Simulation summary

formula; symmetry; system; method; remark; result; lab value
rutile IrO2; -; (001) face, 7.9-Å-thick slab; PBE; doubtful: it includes the strain energy of another functional's geometry; surface energy 2.48 J m⁻²; -
MnTe; P63/mmc; (11-20) face, 4.2-Å-thick slab; PBE; not the ground state; net magnetic moment μ 2.23 Bohr magnetons per atom; -
FeB-type TiSi; Pnma; (001) surface, 5.0 Å film; rev-vdW-DF2; -; vacuum work function 4.52 eV; -
AgCu2Sn; Pmn21; Ge_Sn, sublattice concentration 1/8; PBE; -; density of electronic states g(E) within roughly 0.4 eV on either side of the Fermi level 0.259 states/eV per atom; -
CeIr2P2; P4/nmm; (100) face, 6.2-Å-thick slab; PBEsol; -; surface energy 1.61 J m⁻²; -
wurtzite CuCl; -; (10-10) face, 13.2-Å-thick slab; LDA+U; doubtful: it includes the strain energy of another functional's geometry; surface energy 0.38 J m⁻²; -
Sn5C3; P-43m; Bi_Sn (4-fold site), sublattice concentration 1/20; optB88-vdW; -; substitution energy E_sub 0.33 eV; -
Ba2ZrS4; I4/mmm; (100) surface, 7.4 Å film; PBEsol; -; "nearest-neighbor distance averaged over all atoms 2.657 angstrom; film thickness t from the outermost nuclear positions 5.477 angstrom; separation of the closest pair of atoms 2.378 angstrom"; -
Y2PF3; Cmmm; neutral V_P, 24-atom supercell; PBEsol; doubtful: the moment doesn't fit the electron count, so bands are partly filled on this k-mesh; "net spin magnetization integrated over the cell 0.778 μB; largest single-site spin moment (m_max) 0.029 μB"; -
TiPdSi2; Pmc21; (010) surface, 4.8 Å film; PBE; -; calculated Eg (direct) 0.285 eV; -
ordered SnSi0.5Ge2.5Pb; C2; -; WC; -; density of electronic states g(E) within roughly 0.4 eV on either side of the Fermi level 0.092 states/eV per atom; -
HfSiC2; R3m; In_Si, doped with 14.3% indium; PBE0; -; calculated HOMO-LUMO gap 0.000 eV; -
orthorhombic PtSi; Pnma; -; BLYP; doubtful: it includes the strain energy of another functional's geometry; ΔHf -0.40 eV/atom; formation enthalpy -120 kJ/mol (298.15 K)
AuS; -; (10-10)-oriented film, around 10 Å in thickness; r2SCAN; -; density of electronic states g(E) within roughly 0.2 eV on either side of the Fermi level 0.670 states/eV per atom; -
TiVWN3; Amm2; (010) face, 5.7-Å-thick slab; PBE; -; density of electronic states g(E) within roughly 0.2 eV on either side of the Fermi level 0.584 states/eV per atom; -
ordered Cd0.6Zn0.4S; Cm; -; PBEsol; -; ΔHf -0.69 eV/atom; -
W3S3TeSe2; Cm; sheet, 2 layers; HSE06@PBE; doubtful; EA 4.91 eV; -
LiAg3Cl4; C2/m; (100) surface, 6.4 Å film; PBEsol; doubtful: it includes the strain energy of another functional's geometry; surface energy 0.22 J m⁻²; -
CaF2-type NiSi2; -; Bi_Si, doped with 25% bismuth; PBE; -; "lattice parameter a 5.842 angstrom; mean dopant–neighbour distance over the 4 closest atoms 2.687 angstrom; relative change in volume per atom 23.10 %"; -
HInO2; Pmn21; (100) face, 6.5-Å-thick slab; LDA; -; surface energy 1.36 J m⁻²; -
Tl3VS4; I-43m; -; PBEsol; -; "mass per unit volume 6.415 g/cc; nearest-neighbor distance averaged over all atoms 2.480 angstrom; lattice parameter a 7.430 angstrom; average distance from S to the nearest atom 2.147 angstrom"; density 6.24 g/cm³ (cubic), a = 7.497 Å (cubic)
hexagonal close-packed Pb; -; (0001) face, 14.9-Å-thick slab; PBE; -; "nearest-neighbor distance averaged over all atoms 3.473 angstrom; film thickness t from the outermost nuclear positions 11.65 angstrom; separation of the closest pair of atoms 3.464 angstrom"; -
ordered In0.5Ga0.5Se; P3m1; 2D sheet, layer count 4; HSE06; doubtful; ionization potential (IP) 5.96 eV; -
WSTe; -; neutral V_S in a sheet, 36-atom supercell; r2SCAN; -; "vertical distance between the top and bottom atoms 3.474 angstrom; mean radial displacement of the defect's first coordination shell (positive outward) -0.033 angstrom; largest host-atom relaxation distance 0.092 angstrom"; -